First-principles data

* hexagonal PtPd<sub>3</sub> [#187], at 2 GPa: PBEsol computed electronic band gap 0.00 eV
* rhombohedral TaSiC<sub>2</sub> [#160], -2.4% uniaxial strain along [1-100]: r2SCAN DOS within ~0.2 eV of E<sub>F</sub> 0.373 states/eV per atom, mean carrier speed at the Fermi energy 3.670 10⁵ m/s, E(ε) − E(0) 8.216 meV per atom, longitudinal stress in uniaxial tension (+) or compression (−) -8.795 GPa
* orthorhombic MgCd<sub>2</sub>ZnSe<sub>4</sub> [#38], -1.2% uniaxial strain along [100]: LDA computed min. direct gap 0.778 eV
* monoclinic AlSc<sub>4</sub>InN<sub>6</sub> [#12]: r2SCAN mean bond length between the Al site and its 6 nearest neighbours 2.145 Å
* SnWO5 [Pmn21]: PBE computed electronic band gap 1.03 eV
* Ir2Pd [I4/mmm], -4.5% uniaxial strain along [001]: PBE lattice parameter along the a axis 2.799 Å, lattice parameter c 11.16 Å, theoretical density 18.65 g/cm^3, mean NN distance 2.680 Å, shortest Ir–X distance (X in the first shell) 2.644 Å, first-shell Ir bond distance (max.) 2.799 Å
* cubic Ag<sub>2</sub>AuSn [#216]: LDA ΔH<sub>f</sub> -0.05 eV per atom
* SnPb2S3 [Immm], +3% biaxial strain in the (001) plane: WC E(ε) − E(0) 14.11 meV per atom, mean in-plane normal stress in the tension-positive convention 2.925 GPa
* trigonal MgZn<sub>3</sub>O<sub>4</sub> [#156], -1.2% biaxial strain in the (0001) plane: rigid-ion Morse (force field) volume 11.6 Å3/atom
* platinum(IV) selenide (PtSe<sub>2</sub>), nanosheet, +2.4% uniaxial strain in its plane, at right angles to a shortest lattice vector, other dimensions held: PBE (remark: doubtful) conduction-band effective mass 0.30 m_e
* trigonal In<sub>2</sub>Ga<sub>3</sub>AlSb<sub>6</sub> [#156]: PET-MAD-S 1.6 (machine-learned potential) C44 21.86 GPa, Voigt-Reuss-Hill Poisson ratio ν<sub>VRH</sub> 0.272, calculated Vickers hardness (empirical relation) 3.709 GPa, isotropic aggregate V<sub>P</sub> 3.837 km s⁻¹, polycrystalline transverse sound velocity 2.146 km s⁻¹, Debye temperature from elastic constants 226.3 K
* hexagonal ZrSeTe [#187], +1% uniaxial strain along [11-20]: LDA E(ε) − E(0) 0.209 meV per atom, longitudinal stress in uniaxial tension (+) or compression (−) 0.441 GPa
* tetragonal zirconium(IV) oxide, +2% uniaxial strain along [110]: PBE0 computed electronic band gap 6.29 eV [observed: unstrained ZrO2 (tetragonal, P42/nmc): band gap = 5.78 eV (direct)]
* cubic TlPbBr<sub>3</sub> [#221]: SevenNet-l3i5 (machine-learned potential) VRH shear modulus G 6.82 GPa, Hill Young's modulus E<sub>H</sub> 18.27 GPa, C11 44.80 GPa, C12 5.93 GPa, C44 2.77 GPa, Voigt-Reuss-Hill Poisson ratio ν<sub>VRH</sub> 0.339
* B2 AlPd [#221], +0.8% uniaxial strain along [110]: PBE DOS within ~0.2 eV of E<sub>F</sub> 0.327 states/eV per atom, E(ε) − E(0) 0.336 meV per atom, longitudinal stress in uniaxial tension (+) or compression (−) 1.067 GPa
* orthorhombic CoNi<sub>3</sub>B<sub>2</sub> [#42]: PBE ΔH<sub>f</sub> -0.25 eV per atom
* In5AlP6 [Pm], -1% biaxial strain in the (001) plane: PET-MAD-S 1.6+D3(BJ) (machine-learned potential) E(ε) − E(0) 2.225 meV per atom, mean in-plane normal stress in the tension-positive convention -1.482 GPa
* tetragonal SrBaTi<sub>2</sub>O<sub>6</sub> [#123]: HSE03 computed electronic band gap 3.05 eV [observed: SrBaTi2O6 (alloy, Pm-3m): band gap = 3.46 eV (film, optical absorption edge)]
* trigonal CsLi<sub>3</sub>S<sub>2</sub> [#164], +2% biaxial strain in the (0001) plane, other dimensions held: PW91 conduction-band effective mass 0.45 m_e
* thortveitite-type YPS, +3.38% shear strain between [010] and [100]: PBE mean NN distance 1.758 Å, shortest Y–X distance (X in the first shell) 2.232 Å, first-shell Y bond distance (max.) 2.351 Å
* tetragonal GaBP<sub>2</sub> [#115]: PBE C13 65.24 GPa, C33 213.8 GPa, C44 89.50 GPa, Voigt-Reuss-Hill Poisson ratio ν<sub>VRH</sub> 0.207, calculated Vickers hardness (empirical relation) 12.04 GPa, isotropic aggregate V<sub>P</sub> 7.618 km s⁻¹
* cubic perovskite CsCaF3 [Pm-3m]: PBE0@PBE computed electronic band gap 10.06 eV
* orthorhombic GeSiCSn [#25]: LDA DOS within ~0.2 eV of E<sub>F</sub> 0.291 states/eV per atom, mean carrier speed at the Fermi energy 7.943 10⁵ m/s
* tetragonal Ba<sub>2</sub>GeMoO<sub>6</sub> [#123]: r2SCAN total magnetic moment per atom 0.12 Bohr magnetons per atom
* rhombohedral Nb<sub>2</sub>Mo<sub>2</sub>O<sub>11</sub> [#166]: r2SCAN+D3(BJ)-ATM conduction-band effective mass 0.70 m_e
* moly disulfide (MoS<sub>2</sub>), nanosheet: HSE06 valence band maximum below the vacuum level 6.40 eV
* In6AlAs7 [Cm], +0.8% uniaxial strain along [100]: MACE-MPA-0 (machine-learned potential) volume 28.7 Å3/atom
* monoclinic MnCoB<sub>8</sub> [#10], +1.5% biaxial strain in the (001) plane: PBE volume 7.4 Å3/atom
* orthorhombic Co<sub>3</sub>Ni<sub>3</sub>Cu<sub>2</sub> [#25], +2% biaxial strain in the (100) plane, other dimensions held: PBEsol DOS within ~0.2 eV of E<sub>F</sub> 1.133 states/eV per atom, spin polarization around the Fermi energy -69.28 %, largest single-site spin moment (m<sub>max</sub>) 1.694 μ_B, mean in-plane normal stress in the tension-positive convention 8.843 GPa
* tetragonal TiVO<sub>4</sub> [#119], +3.6% uniaxial strain along [001]: PBEsol DOS within ~0.2 eV of E<sub>F</sub> 0.553 states/eV per atom, spin polarization around the Fermi energy 97.31 %, largest single-site spin moment (m<sub>max</sub>) 0.957 μ_B
* rhombohedral Zn<sub>5</sub>S<sub>3</sub>Se<sub>2</sub> [#160]: LDA computed electronic band gap 1.53 eV
* B1 lithium hydride: PBE computed min. direct gap 2.969 eV